Simulation summary

At the rev-vdW-DF2 level, Se$_5$S (space group #1) (remark: doubtful) shows a lattice constant a of 4.105 Å.
At the DFT-PBEsol level, LiNb$_2$O$_5$ (010) (space group #59) (film thickness 12.1 Å) shows a surface energy of 0.85 J/m².
According to DFT-PBEsol, PtCu$_2$ (space group #11) has a volume of 12.8 Å³ per atom.
As measured, CsAuI3 (I4/mmm) has a volume of 41.49 Å³/atom (297 K, diffraction). At the DFT-PBE level, mixed-valence perovskite CsAuI$_3$ shows a volume of 44.8 Å³ per atom.
According to DFT-PBE, a (110)-oriented slab of IrCuAl$_2$ (with a thickness of about 8 Å) has a density of states within about 0.2 eV of the Fermi level of 0.422 states/eV per atom.
At the PBE+D2 level, InAlS$_3$ (space group #155) (remark: doubtful: it includes the strain energy of another functional's geometry) shows a formation energy of -0.76 eV per atom.
According to DFT-PBEsol, W$_2$MoGe$_2$Si$_4$ (100) (space group #42) (film thickness 4.6 Å) has a work function of 4.72 eV.
According to DFT (LDA), the neutral oxygen vacancy ($\mathrm{V_{O}}$) in a sheet of ZnH$_2$O$_2$ (35-atom simulation cell) (remark: doubtful) has an ionization potential of 3.88 eV.